First-principles data

PET-OMat-S (machine-learned potential) run on MoRu9 in P-6m2, #187, (0001)-plane biaxial strain: -0.5% finished: mean atomic volume = 13.9 Å³ per atom
DFT-PBE run on cubic CoSe2 in Pa-3, #205 finished: near-Fermi-level density of states (DOS, window half-width ≈ 0.4 eV) = 0.749 states/eV per atom
DFT-PBEsol run on ordered Cd0.4Zn0.6Se in R3m, #160 finished: density ρ = 5.497 g cm⁻³, average distance from each atom to its closest neighbor = 2.479 Å, a-axis length = 4.098 Å, cell length c = 50.84 Å, average of the 4 shortest interatomic distances from the Se site = 2.523 Å
MS2 run on YAlN2 in P-4m2, #115 finished: calculated band-gap energy = 1.02 eV
WC run on fcc Ni, spins antiparallel between neighbouring (111) planes finished: net magnetic moment μ = 0.00 Bohr magnetons per atom [expt.: Ni (fcc, Fm-3m): saturation moment per atom 0.6 μB]
PBE+U run on Rb3PbMn2F9 in P4/mmm, #123 finished: maximum local spin moment = 4.680 μB
PW91 run on K2ReCl3Br3 in R3m, #160 finished: net magnetic moment μ = 0.33 Bohr magnetons per atom
PET-OMAD-S (machine-learned potential) run on hcp Ag in P6_3/mmc, #194 finished: mean atomic volume = 16.6 Å³ per atom [expt.: volume 17.81 Å³/atom (diffraction)]
SevenNet-l3i5 (machine-learned potential) run on TiYAl2O6 in R32, #155 finished: mean atomic volume = 9.9 Å³ per atom
PBE+U run on MgMn4O9 in P4/n finished: a-axis length = 7.586 Å, cell length c = 4.921 Å
DFT (r2SCAN) run on rhombohedral BiAlO3 in R3c, -2.25% biaxial strain in the (0001) plane finished: mean atomic volume = 10.7 Å³ per atom
LDA (VWN) run on PtSe2, freestanding sheet, uniaxially strained in-plane by +1%, normal to a shortest lattice vector, remaining dimensions unchanged (remark: doubtful) finished: orientationally averaged effective hole mass (harmonic average) = 3.134 m₀